Q: What does DFT-PBEsol give for Ga<sub>2</sub>AlN<sub>2</sub>P (Imm2)?
A: The ΔH<sub>f</sub> is -0.54 eV per atom.

Task: estimate the DFT-r2SCAN result for AlLaP<sub>2</sub>O<sub>6</sub> (R-3m).
Answer: V/N 11.5 A^3/atom

Q: What does DFT-PBEsol give for the Ti-Ta-Al compound Ti<sub>2</sub>TaAl<sub>3</sub> (Cmmm)?
A: The V/N is 15.9 A^3/atom.

Task: estimate the MACE-MPA-0 (machine-learned potential) result for NbHfSi<sub>4</sub>C<sub>6</sub> (Cm).
Answer: V/N 11.9 A^3/atom

Task: estimate the PET-MAD-S 1.6 (machine-learned potential) result for calcium tin sulfide (CaSn<sub>2</sub>S<sub>3</sub>) (P-3m1).
Answer: V/N 24.5 A^3/atom

Q: What does DFT-PBEsol give for Mg4CdSnS6 (P2/m)?
A: The ΔH<sub>f</sub> is -1.13 eV per atom.

Q: What does vdW-DF2 give for Cr2Se3 (P-31c) (+3% biaxial strain in the (0001) plane)?
A: The electronic DOS in a window of about ±0.4 eV centered on the Fermi energy is 0.266 states/eV per atom, the spin polarization near the Fermi level is 83.61 % and the maximum site-projected spin moment is 2.983 Bohr magnetons.
Experimentally, unstrained Cr2Se3 (R-3) has an ordered moment of 2.6 μB (for Cr, 6.5 K, quoted from the magnetic structure study of Adachi et al.).

Q: What does MACE-MPA-0 (machine-learned potential) give for Co2Al (P63/mmc)?
A: The lowest zone-center optical phonon frequency (negative if imaginary) is -153.5 cm^-1.